Simulation summary

crystal & space group & experiment & functional & result \\
\hline
MoFe4Pt & F-43m & - & DFT-r2SCAN & slope of ln(magnetic moment) vs. ln(volume) 1.12; K 193 GPa \\
RbCl3 & Pnma & - & r2SCAN+rVV10 & ΔE(VB1–VB2) 0.00 eV \\
Cr2Co3Ir3 & Pm & - & DFT-r2SCAN & V/N 12.7 Å3/atom \\
Li2Ti2RhIrGa2 & P-4m2 & - & DFT-r2SCAN & DOS at EF 0.66 per eV per atom \\
Ti3Au4Al & I4/mmm & - & DFT-r2SCAN & Ti 3d projected DOS at the Fermi level (states/eV per Ti atom) 0.81; Au 5d projected DOS at the Fermi level (states/eV per Au atom) 0.085; Al 3p projected DOS at the Fermi level (states/eV per Al atom) 0.20 \\
YMgIr & Pnma & - & DFT-r2SCAN & lightness in the CIE L*a*b* color space 79; a* value 1; CIE 1976 b* coordinate 2; chroma C* 2 \\
NbV3W2 & Cmmm & - & DFT-r2SCAN & average atomic basin volume of niobium from Bader analysis 16.5 Å³; average atomic basin volume of vanadium from Bader analysis 11.0 Å³; average atomic basin volume of tungsten from Bader analysis 19.7 Å³ \\
Na2CaNpO4 & P2/m & - & r2SCAN+U & ΔE_hull 9 meV atom⁻¹; density ρ 5.67 g/cm^3 \\
PtSnP & P21/c & - & DFT-r2SCAN & average atomic basin volume of platinum from Bader analysis 20.6 Å³; average atomic basin volume of tin from Bader analysis 19.5 Å³; average atomic basin volume of phosphorus from Bader analysis 17.9 Å³ \\
ordered W0.25Mo0.75Te0.5Se0.5S & P3m1 & - & r2SCAN+rVV10 & lightness in the CIE L*a*b* color space 70; a* value -1; CIE 1976 b* coordinate -4; chroma C* 4 \\
Zr3NiPt2Zn2Al & Amm2 & - & DFT-r2SCAN & reflectivity for light of wavelength 450 nm 53 %; reflectivity for light of wavelength 550 nm 57 %; reflectivity for light of wavelength 633 nm 61 %; reflectivity for light of wavelength 650 nm 60 % \\
Ga3Bi2 & R-3c & - & r2SCAN+rVV10 & interband ε2 at 0.5 eV 98; interband ε2 at 0.75 eV 66; interband ε2 at 1 eV 54; interband ε2 at 1.25 eV 37; interband ε2 at 1.5 eV 33; interband ε2 at 2 eV 35 \\
Ca4CrN4 & P-1 & - & DFT-r2SCAN & mh* (∥ a) 2.5 m_0; mh* (16° from b*) 7.6 m_0 \\
Mn2CrTe4 & Imma & - & r2SCAN+rVV10 & Mn 3d PDOS per atom integrated over occupied states 5.4; manganese 3d band centre (filled states only, Fermi level at zero) -3.76 eV; Cr 3d PDOS per atom integrated over occupied states 4.8; chromium 3d band centre (filled states only, Fermi level at zero) -2.31 eV; Te 5s PDOS per atom integrated over occupied states 1.8; tellurium 5s band centre (filled states only, Fermi level at zero) -11.51 eV \\
Sc5MgAu4 & P4/mmm & - & DFT-r2SCAN & DOS(EF) (with SOC) 0.69 per eV per atom \\
Bi3SeS3 & P21/m & - & DFT-HSE06 & calculated band gap in the presence of spin-orbit coupling 0.00 eV \\
Pd5PbSb & P4/mmm & - & DFT-r2SCAN & formation energy from the elements -0.36 eV atom⁻¹ \\
K2BaCdBiSb & Pmc21 & - & r2SCAN+rVV10 & calculated band-gap energy 0.30 eV \\
Y3CTe2 & C2/c & - & r2SCAN+rVV10 & calculated band-gap energy 0.00 eV \\
AuScSnTe3 & Cmcm & - & r2SCAN+rVV10 & first-neighbor distance r(Au–Te) 2.75 Å; first-neighbor distance r(Sc–Te) 2.96 Å; first-neighbor distance r(Au–Sn) 3.04 Å \\
PdGeTe3 & C2/m & - & r2SCAN+rVV10 & ΔE(VB1–VB2) 0.39 eV \\
C6H3O2NCl2 & P-1 & volume 12.94 Å³/atom (150 K, diffraction) & r2SCAN+rVV10 & V/N 12.3 Å3/atom \\
CaNbO3 & R3c & - & DFT-r2SCAN & C_abs/V of a small sphere in water (400–700 nm) 8.9 μm²/μm³; C_abs/V of a small sphere in water (700–1350 nm) 43 μm²/μm³ \\
CrNi2Pd & P4/mmm & - & DFT-r2SCAN & Cr 3d PDOS per atom integrated over occupied states 5.0; chromium 3d band centre (filled states only, Fermi level at zero) -2.15 eV; Ni 3d PDOS per atom integrated over occupied states 8.8; nickel 3d band centre (filled states only, Fermi level at zero) -1.87 eV; Pd 4d PDOS per atom integrated over occupied states 9.3; palladium 4d band centre (filled states only, Fermi level at zero) -3.21 eV \\
RbNaHgF6 & P312 & - & r2SCAN shifted to the HSE06 gap & refractive index in the long-wavelength limit 1.63; high-frequency dielectric constant ε∞ 2.66; refractive index at 589 nm 1.72; static electronic birefringence 0.036; optical anisotropy Δn (589 nm) 0.048; Abbe number 8.6 \\
NiCu & I41/amd & - & DFT-r2SCAN & zz component of the Ni electric-field-gradient tensor in its principal axis system 1.09 ×10²¹ V/m²; (Vxx − Vyy)/Vzz at the Ni site 0.00; magnitude of the Ni quadrupole coupling constant 4.28 MHz; highest ν_NQR(Ni) 2.14 MHz; zz component of the Cu electric-field-gradient tensor in its principal axis system 0.80 ×10²¹ V/m²; (Vxx − Vyy)/Vzz at the Cu site 0.00 \\
PbP6N12H4 & Fmm2 & - & DFT-HSE06 & calculated band-gap energy 4.92 eV \\
C22H28N2O2S2 & C2 & - & r2SCAN+rVV10 & C 2p PDOS per atom integrated over occupied states 2.8; carbon 2p band centre (filled states only, valence band top at zero) -5.24 eV; H 1s PDOS per atom integrated over occupied states 0.7; hydrogen 1s band centre (filled states only, valence band top at zero) -5.77 eV; O 2p PDOS per atom integrated over occupied states 4.3; oxygen 2p band centre (filled states only, valence band top at zero) -4.17 eV \\
Bi2CdGeO6 & P21/c & - & DFT-r2SCAN & first-neighbor distance r(Ge–O) 1.75 Å; first-neighbor distance r(Bi–O) 2.12 Å; first-neighbor distance r(Cd–O) 2.21 Å \\
Ba4TiN4 & P-1 & - & r2SCAN shifted to the HSE06 gap & calculated absorption threshold measured from the band-gap energy 0.19 eV; direct absorption edge (α = 10 μm⁻¹) 2.70 eV; direct absorption coefficient at 589 nm 2.0 per μm; theoretical maximum power conversion efficiency of a 0.5 μm thick solar cell from direct absorption 23.5 % \\
Pd5Zn2P & Pbam & - & DFT-r2SCAN & average atomic basin volume of palladium from Bader analysis 15.8 Å³; average atomic basin volume of zinc from Bader analysis 11.1 Å³; average atomic basin volume of phosphorus from Bader analysis 12.9 Å³ \\
La3RuAl3Si2 & P-62m & - & DFT-r2SCAN & DOS at EF 0.50 per eV per atom \\